DFT results

| crystal | space group | case | experiment | method | G-modulus [GPa] | modulus of elasticity [GPa] |
|---|---|---|---|---|---|---|
| CaNi2Ge2 | I4/mmm | - | - | PBEsol | 43 | 113 |
| VWO$_{4}$ | Pbcn, orthorhombic | - | - | r2SCAN | 116 | 300 |
| Ti$_{3}$Tc$_{2}$Sn | P$\bar{3}$m1, trigonal | - | - | r2SCAN | 85 | 220 |
| Y$_{3}$NiSn$_{2}$ | Pnma, orthorhombic | - | - | r2SCAN | 37 | 95 |
| Ge$_{2}$TeS$_{2}$ | Cc, monoclinic | - | - | r2SCAN+rVV10 | 5 | 11 |
| Nb$_{3}$Ge | P4$_{2}$/n, tetragonal | no spin | - | r2SCAN | 69 | 184 |
| BaSbO$_{2}$Cl | Cmcm, orthorhombic | - | - | r2SCAN | 23 | 60 |
| orthorhombic CaMoO$_{3}$ | - | - | - | r2SCAN+U | 86 | 222 |
| Y$_{2}$NiZn$_{16}$ | R3m, rhombohedral | - | - | r2SCAN | 52 | 134 |
| BiScTe$_{3}$ | R3m, rhombohedral | - | - | r2SCAN+rVV10 | 20 | 50 |
| BeGeP$_{2}$ | I$\bar{4}$2d, tetragonal | - | - | r2SCAN+rVV10 | 71 | 170 |
| Hg2CdTe2Se | Imm2 | - | - | r2SCAN | 14 | 38 |
| ZrNiZn4 | Cmcm | - | - | r2SCAN | 38 | 103 |
| monoclinic CuO | C2/c, monoclinic | - | shear modulus = 47 GPa (polycrystal, measured elastic data extrapolated to full density), Young's modulus = 125 GPa (polycrystal, measured elastic data extrapolated to full density) | r2SCAN+U | 29 | 79 |
| tetragonal Cr$_{2}$B | - | - | - | r2SCAN | 204.7 | 504 |
| Hf$_{5}$Ge$_{3}$ | P6$_{3}$/mcm, hexagonal | - | - | PBEsol | 81 | 204 |
| ordered In$_{0.25}$Al$_{0.75}$Sb | P$\bar{4}$3m, cubic | - | - | r2SCAN+rVV10 | 29 | 74 |
| BaPb | Cmcm, orthorhombic | - | - | r2SCAN | 15 | 39 |
| Ba$_{3}$Zr$_{2}$S$_{7}$ | I4/mmm, tetragonal | - | Ba3Zr2S7 (P42/mnm): Young's modulus = 69 GPa (nanoindentation of a single crystal) | r2SCAN | 34 | 86 |
| NiAl2O4 | Imma | - | - | r2SCAN+U | 82 | 218 |
| Sc$_{4}$TaN$_{5}$ | Immm, orthorhombic | - | - | r2SCAN | 184 | 440 |
| Hf3GeC2 | P63/mmc | - | - | r2SCAN | 130 | 316 |
| Rh$_{3}$B | Pnma, orthorhombic | - | - | r2SCAN | 71 | 196 |
| LaPd2GeSb | P4/nmm | - | - | r2SCAN | 36 | 97 |
| D022-MgAl$_{3}$ | I4/mmm, tetragonal | - | - | PBEsol | 34 | 88 |
| CaSeO$_{3}$ | P2$_{1}$/c, monoclinic | - | - | r2SCAN | 36 | 91 |
| FeTi$_{2}$O$_{5}$ | Cmcm, orthorhombic | - | - | r2SCAN+U | 66 | 177 |
| BiNiO(AsO4) | P-1 | - | - | r2SCAN+U | 41 | 104 |
| Sr$_{3}$Ta$_{2}$O$_{7}$ | I4/mmm, tetragonal | - | - | PBEsol | 74 | 192 |
| MnSnO$_{4}$ | Cmmm, orthorhombic | - | - | r2SCAN+U | 110 | 283 |
| β-GeTe | - | - | GeTe (R3m): shear modulus = 20 GPa (resonant ultrasound spectroscopy at room temperature); GeTe (rhombohedral, R3m): Young's modulus = 58.5 GPa (ceramic, 300 K, derived from ultrasonic sound velocities) | r2SCAN | 45.8 | 106 |
| Rb$_{2}$LiCl$_{3}$ | Cmcm, orthorhombic | - | - | r2SCAN+rVV10 | 11 | 29 |